First-principles data

| Compound | Symmetry | System | Theory | Remark | Result | observed |
|---|---|---|---|---|---|---|
| tetragonal RhPb2(101) surface | I4/mcm | 8.8 Å thick | r²SCAN | - | density of electronic states g(E) within roughly 0.2 eV on either side of the Fermi level 0.544 states/eV per atom | - |
| Ge3Si | P3m1 | (11-20) surface, 7.9 Å film, hydrogen-capped | DFT-LDA | - | electron affinity χ 3.01 eV | - |
| monoclinic HfSn4S10 | C2/m | freestanding sheet, layer count 1 | DFT-LDA | doubtful: the k-mesh, or the interpolation on it, may be too coarse | electron effective mass m* 0.74 m₀ | - |
| rhombohedral Ni3Au2(10-11) surface | R-3m | 7.0 Å thick | GGA-PBEsol | - | surface formation energy 1.51 J m-2 | - |
| monoclinic Al5PAs2Sb2 | Cm | - | GGA-PBE | - | length of lattice vector a 13.76 Å; b 4.159 Å; c-axis length 10.19 Å | - |
| omega-phase Ti(10-10) surface | - | 12.9 Å thick | DFT-LDA | - | electron work function 3.86 eV | Ti (P63/mmc): work function = 4.33 eV (clean surface in vacuum) |
| monoclinic Sc4Fe3CoRh4 | P2/m | - | DFT-LDA | - | total magnetic moment per atom 0.62 μB/atom | - |
| 1T-TiSe2 | - | neutral lithium in an interstitial position, 27-atom supercell | PBE+D3(BJ) | - | density of electronic states g(E) within roughly 0.4 eV on either side of the Fermi level 0.348 states/eV per atom | - |
| trigonal In3Al3SbP2As3 | P31m | - | HSE | doubtful: it includes the strain energy of another functional's geometry | InAlPAs–InAlSbAs mixing energy (P3m1 endmembers as reference) -7.842 meV/atom | - |
| orthorhombic W2Se3Te | Pmn2_1 | freestanding sheet, N = 2 layers | rev-vdW-DF2 | - | mean nearest-neighbour distance 2.576 Å; vertical distance between the top and bottom atoms 10.31 Å; mean spacing of neighbouring layers 6.734 Å | - |
| ZrNbO4 | P-4m2 | neutral Nb vacancy, 24-atom cell, from the pure elements | AM05 | doubtful: it includes the strain energy of another functional's geometry | E_form 3.28 eV | - |
| monoclinic NbTe2 | - | - | MACE-MPA-0 (machine-learned potential) | - | V/N 27.6 Å³/atom | volume = 26.20 Å³/atom (diffraction) |